| compound | symmetry | case | theory | remark | result | observed |
|---|---|---|---|---|---|---|
| SrSbS2I | P21/m | (010) surface, 7.9 Å film | HISS | - | ionization energy 5.7 eV | - |
| YSc$_{2}$Hf$_{3}$N$_{6}$ | C2/m | (010) surface plane, t$_{film}$ = 14.4 Å | BEEF-vdW | - | work function 3.1 eV | - |
| AcCN$_{2}$F | P2$_{1}$/m | antimony atom occupying a carbon lattice site, site fraction 1/6 | r2SCAN | - | theoretical gap between filled and empty levels 0.916 eV | - |
| Zn3Ta2O8 | C2/c | Co substituting for Ta, 1 in 4 | DD-RSH-CAM | doubtful | theoretical widest gap near the Fermi level 3.560 eV | undoped Zn3Ta2O8 (C2/c): band gap = 4.5 eV (powder, UV-Vis diffuse reflectance) |
| LaIrRhSb$_{2}$ | P4/nmm | neutral vacancy on the antimony sublattice (4-fold site), relative to the pure elements, supercell of 30 atoms | HSE06 | doubtful: it includes the strain energy of another functional's geometry | formation energy 2.8 eV | - |
| ZrMoGe | Pnma | (001) surface plane, t$_{film}$ = 8.3 Å | PET-OMat-S (machine-learned potential) | - | surface energy 2.1 J/m² | - |
| Pt2GeSi2 | P21/m | - | r²SCAN+SOC | doubtful: it includes the strain energy of another functional's geometry | formation energy -0.4 eV per atom | - |
| Au$_{6}$Ag$_{2}$Zn$_{3}$ | C2/m | (100) surface plane, t$_{film}$ = 13.9 Å | r2SCAN | - | mean distance to the nearest neighbour 2.686 Å; distance between the film's outermost nuclei 12.83 Å; shortest distance between two atoms 2.559 Å | - |
| Bi3TaO7 | C2221 | neutral Ta vacancy, 44-atom cell | r2SCAN | - | mean outward shift of the defect site's first shell of neighbours 0.460 Å; largest shift of a host atom 0.771 Å | - |
| Ca$_{2}$Pd$_{4}$SnGe$_{3}$ | C222 | gallium atom occupying a germanium lattice site (4-fold site), site fraction 1/9 | LDA | doubtful: it includes the strain energy of another functional's geometry | substitution energy -0.3 eV | - |
| InGa$_{2}$Te$_{2}$Se | Cm | freestanding sheet, 1-layer | rev-vdW-DF2 | - | ionization energy 5.2 eV | - |
| TaSi3C4 | P3m1 | B substituting for C (site 3 of 4), 1 in 16 | TPSS | doubtful: the average over energy may be far from the value at the Fermi level itself, and can even change the other way | density of states within about 0.4 eV of the Fermi level 0.223 states/eV per atom | - |
| In$_{4}$AlGaAs$_{2}$Sb$_{4}$ | C222 | - | PBEsol | - | volume 24 Å³ per atom | - |
| MgHN | Ama2 | (110) surface, 7.0 Å film | r2SCAN | - | surface energy 1.1 J/m² | - |
| Nb$_{5}$Al | C2/m | - | LDA | - | density of states within about 0.4 eV of the Fermi level 0.956 states/eV per atom | - |
| TiPdZn$_{2}$ | F$\bar{4}$3m | copper atom occupying a palladium lattice site, site fraction 1/8 | r²SCAN+SOC | doubtful | substitution energy 0.9 eV | - |